First-principles data

With DFT-r2SCAN, we obtain for LaY2Au2Zn (I4mm) a DOS near EF (about ±0.4 eV) of 0.693 states/eV per atom, a maximum phonon frequency at Γ (simulation cell) of 166.1 1/cm and an enthalpy of mixing ΔH_mix from the P4/mmm end members Y3Au2Zn and La3Au2Zn of 20.11 meV/atom.

With optB88-vdW, we obtain for Ag2InO4 (I41/a) (remark: doubtful: it includes the strain energy of another functional's geometry) a formation energy from the elements of -0.76 eV per atom.

With DFT-PBEsol, we obtain for Mg2BeSe3 (Cc) a formation energy from the elements of -1.04 eV per atom.

With HISS, we obtain for RbAu3Si (R3m) (remark: doubtful: the gap is so narrow that the bands may be inverted) a me* of 0.28 m0.

Calculations on MnTe (Cmc2_1) (uniaxial [100] strain of +1.6%) with optB88-vdW+U yield a max. atomic spin moment ms of 4.536 μB, an E_strain of 0.752 meV/atom and a σ (uniaxial, tension positive) of 0.469 GPa. Measurements on unstrained MnTe (NiAs type, P63/mmc) find an ordered moment of 5 μB (for Mn).

Calculations on Ba2TcH7 (Cm) with PBEsol+DMFT yield a long-time d-shell moment in the paramagnet (maximum over sites) of 0.049 μB and a highest instantaneous on-site magnetic moment of the d electrons of 1.437 μB.

With SOGGA, we obtain for PuCl3 (P63/m) (+4.5% biaxial strain in the (0001) plane) an average volume per atom of 24.5 Å³ per atom. In the lab, unstrained PuCl3 (P63/m) shows a volume of 24.99 Å³/atom (diffraction).

With DFT-HSE06, we obtain for Li2SnO3 (Cmmm) (+2.4% uniaxial strain along [100], other dimensions held) a calculated minimum direct band gap of 4.217 eV, an E_strain of 5.177 meV/atom and a σ (uniaxial, tension positive) of 6.404 GPa.

Calculations on TiVMo2O6 (R3) ((0001)-plane biaxial strain: +3.6%) with r2SCAN+D3(BJ)-ATM (remark: doubtful: the cells may be in different spin or electronic states, so their differences needn't come from the stated change) yield a DOS near EF (about ±0.2 eV) of 0.426 states/eV per atom, a spin polarization near the Fermi level of 73.69 %, a max. atomic spin moment ms of 1.491 μB, an E_strain of 54.73 meV/atom and an average in-plane normal stress (+ tensile, − compressive) of 3.519 GPa.

With DFT-HSE06, we obtain for Mg2TiCu (I4/mmm) (remark: without LO-TO splitting) a highest optical phonon frequency at Γ of 285 1/cm.

Calculations on ordered W0.75Mo0.25N (P3m1) with DFT-HSE06 (remark: doubtful: it includes the strain energy of another functional's geometry) yield a formation energy from the elements of 0.04 eV per atom.

With DFT-PBEsol, we obtain for SrGaB2O6 (R-3) ((0001)-plane biaxial strain: +0.5%) a DOS near EF (about ±0.2 eV) of 0.719 states/eV per atom, an E_strain of 0.401 meV/atom and an average in-plane normal stress (+ tensile, − compressive) of 0.973 GPa.